{"compound": "S3Se3VW2", "space_group": "Cm", "system": "ε_biax = +1.5% in the (100) plane", "method": "mBEEF", "computed energy gap [eV]": 0.00}
{"compound": "Fe2NiPd3Pt2", "space_group": "Amm2", "method": "EAM (force field)", "K0 [GPa]": 190}
{"compound": "YSc3Sb3Te", "space_group": "Imma", "method": "PET-OMat-S (machine-learned potential)", "speed of sound (shear waves, polycrystal) [km s⁻¹]": 2.411, "elastic-constant Debye temperature TD [K]": 267.2}
{"compound": "Cd2Zn6SeSTe6", "space_group": "Cm", "method": "GW (G₀W₀@HSE06)", "computed Eg^dir [eV]": 2.048}
{"compound": "HfRhGa", "space_group": "P-62m", "method": "r2SCAN+SOC", "remark": "doubtful", "average DOS within approximately ±0.2 eV of the Fermi level [states/eV per atom]": 0.552}
{"compound": "Ge3Ir2", "space_group": "C2/c", "system": "fixed Co2Ge3 cell", "method": "GGA-PBEsol", "average DOS within approximately ±0.2 eV of the Fermi level [states/eV per atom]": 0.303}
{"compound": "InPd2Zn", "space_group": "P4/mmm", "method": "GAM", "average DOS within approximately ±0.2 eV of the Fermi level [states/eV per atom]": 0.402, "average band velocity magnitude at EF [10⁵ m/s]": 7.677, "VRH shear modulus G [GPa]": 40.73, "Young's modulus (Voigt–Reuss–Hill average) [GPa]": 108.5, "total energy with respect to the Fm-3m structure [meV per atom]": -0.49, "Poisson's ratio νH in the Hill approximation": 0.332}
{"compound": "Mn2PtTi", "space_group": "P4/mmm", "system": "udud magnetic order", "method": "DFT-LDA", "magnetic moment per atom [Bohr magnetons per atom]": 0.00}
{"compound": "P3Ti7", "space_group": "P6_3mc", "system": "fixed Sc7P3 cell", "method": "HSE", "average DOS within approximately ±0.4 eV of the Fermi level [states/eV per atom]": 0.866}
{"compound": "β-GaSe", "system": "uniaxially strained by -0.5% along [0001]", "lab value": "unstrained GaSe (P63/mmc): smallest direct gap 1.97 eV (powder, diffuse reflectance)", "method": "B3LYP", "computed Eg^dir [eV]": 2.165, "median optical transition energy [eV]": 5.929}
{"compound": "AgNb2O6", "space_group": "P-1", "method": "GGA-PBEsol", "remark": "doubtful: a missing or small moment may come from starting with too little spin, or none", "reflectance at 589 nm [%]": 20.73, "index of refraction n for 589 nm light": 2.572, "k (589 nm)": 0.469}
{"compound": "Ag2Bi2S3Se3Sr2", "space_group": "Pm", "method": "r²SCAN", "enthalpy of formation [eV per atom]": -0.98}
{"compound": "Br4GeRb2", "space_group": "I4/mmm", "method": "HSE", "computed energy gap [eV]": 1.74}
{"compound": "B3Co2", "space_group": "P6_3/mmc", "system": "fixed Ru2B3 cell", "method": "WC", "average DOS within approximately ±0.2 eV of the Fermi level [states/eV per atom]": 0.766}
{"compound": "Br3Np", "space_group": "P6_3/m", "system": "+2.4% biaxial (0001) strain at constant perpendicular cell length", "method": "HSE03", "magnetic moment per atom [Bohr magnetons per atom]": 1.00}
{"compound": "Rh4Sc3Zn", "space_group": "R-3m", "method": "GGA-PBEsol", "unit-cell edge length a [Å]": 4.436, "lattice parameter c [Å]": 21.69, "crystal density [g/cm^3]": 8.248, "average nearest-neighbor distance [Å]": 2.655}